First-principles data

formula  symmetry  system  method  remark  result  observed
NiCuIn4 intermetallic  -  slab model of the (101) surface, ~7 Å slab cut parallel to {111} of the cubic parent structure, with Sn occupying the outermost In sites  HISS  -  DOS within ~0.2 eV of EF 0.367 states/eV per atom  -
calcium mercury bromide (CaHgBr2)  R-3m  (11-20) face, 10.4 Å slab  HSE12s+SOC  doubtful: it includes the strain energy of another functional's geometry  surface energy σ 0.23 J/m^2  -
InSb5Se4Te5  Cm  2D sheet, 1L  TASK  doubtful  electron affinity χ 3.95 eV  -
SrMo6PS7  P1  intermediate pair configuration  HSEsol  doubtful: it includes the strain energy of another functional's geometry  E(pair) − E(isolated defects) -0.836 eV  -
YGaI4  C2/m  sheet, 3 layers  HISS  -  ionization energy 5.84 eV  -
Ni2ZnAl2 intermetallic  P-3m1  (0001) face, 14.6 Å slab  LDA  doubtful: it includes the strain energy of another functional's geometry  surface energy σ 1.86 J/m^2  -
FeIr3Ga2 intermetallic  P4/mmm  (101) face, 5.7 Å slab  PBEsol+DMFT  -  largest lasting magnetic moment of any d shell in the paramagnetic regime 2.775 μ_B; largest instantaneous d-electron local moment 2.945 μ_B  -
potassium sodium iron oxide (K2NaFeO3)  Cmme  -  DD-PBE0  -  theoretical max. energy gap near EF 4.456 eV; theoretical HOMO-LUMO gap 4.456 eV; maximum local spin moment 3.828 μ_B  -
titanium vanadium oxide (TiVO4)  C2/m  -  r2SCAN  -  net magnetic moment μ 0.17 μB/atom  -
MgYPd4Sn2 intermetallic  R-3m  (10-10) face, 6.7 Å slab  r2SCAN  -  mean nearest-neighbour (NN) spacing 2.707 Å; distance between the top and bottom atomic planes of the slab 5.856 Å; shortest interatomic distance d_min 2.556 Å  -
palladium boride (Pd2B)  Pnnm  (110) face, 3.5 Å slab  vdW-DF  doubtful: it includes the strain energy of another functional's geometry  surface energy σ 1.21 J/m^2  -
cesium indium chromium chloride (Cs2InCrCl6)  Fm-3m  -  HISS  not the ground state  maximum local spin moment 2.919 μ_B  -
YHSe2  P21/m  sheet, 2 layers  HSE06+D3  -  ionization energy 6.57 eV  -
indium titanium oxide (In2TiO3)  Pnma  (100) face, 12.0 Å slab  vdW-DF-cx  doubtful: it includes the strain energy of another functional's geometry  surface energy σ 0.52 J/m^2  -
RbSr2O6I  R-3  -  HSE06  -  cell parameter a 6.298 Å; lattice parameter c 14.54 Å  -
cadmium zinc sulfide (Cd4ZnS5)  Imm2  -  PBEsol  doubtful  average ε∞ 6.386; n∞ (orientational average) 2.527  -
hexagonal yttrium disilicide  -  -  r2SCAN+D3(BJ)  -  DOS within ~0.4 eV of EF 0.510 states/eV per atom  -
barium silver antimonide (BaAg4Sb2)  P42/mnm  (100) face, 12.7 Å slab  MS-B86bl  -  electron work function 4.05 eV  -
yttrium ruthenium silver carbide (Y2RuAgC)  P4/mmm  Ta-for-Y substitution (TaY), 1 in every 12 substituted  r2SCAN  -  ΔE_sub 1.80 eV  -
hafnium niobium antimonide (HfNb2Sb)  Cmcm  (001) face, 7.1 Å slab  HISS  -  electron work function 3.93 eV  -
In2TeSe  Cm  sheet, 4 layers  HISS  -  theoretical band gap 1.61 eV  -
magnesium lead iodide (MgPb2I6)  C2/m  2D sheet, 3-layer  r2SCAN+D3(BJ)  -  electron affinity χ 3.38 eV  -
sodium indium bromide (Na4InBr5)  I4/m  (001) face, 12.2 Å slab  HSE06  -  mean nearest-neighbour (NN) spacing 2.972 Å; distance between the top and bottom atomic planes of the slab 9.963 Å; shortest interatomic distance d_min 2.940 Å  -
NiCu8 intermetallic  I4/mmm  Li-for-Cu substitution (LiCu) (next to 10 Cu and 2 Ni), 1 in every 24 substituted  PBEsol  -  DOS within ~0.4 eV of EF 0.372 states/eV per atom  -
La2AsBi  R-3m  Sn-for-Bi substitution (SnBi), 1 in every 7 substituted  r2SCAN  -  ΔE_sub 1.40 eV  -
CaLa2ThN4  I4/mmm  -  HSE06  -  theoretical max. energy gap near EF 1.128 eV; theoretical HOMO-LUMO gap 1.128 eV  -
Y2SnC  P63/mmc  (11-20) surface, 7.2 Å film  HSE06  doubtful: it includes the strain energy of another functional's geometry  surface energy σ 1.15 J/m^2  -
calcium hydride (CaH2)  Fm-3m  -  HSE06  -  volume 13.3 Å³ per atom  CaH2 (Pnma): volume = 12.25 Å³/atom (150 K, diffraction)
Hf2ZrIn4 intermetallic  P4/mbm  -  PET-MAD-S 1.6 (machine-learned potential)  -  Debye temperature from elastic constants 256.1 K  -
HCdOF  Pmn21  (100) face, 12.1 Å slab  r2SCAN  -  ionization energy 6.59 eV  -
sodium radium iridium hydride (NaRaIrH6)  F-43m  (110) face, 11.2 Å slab  HISS+SOC  -  ionization energy 5.39 eV  -
rubidium gold oxide (Rb4Au2O)  C2/m  (010) face, 8.7 Å slab  r2SCAN+D3(BJ)  -  ionization energy 2.57 eV  -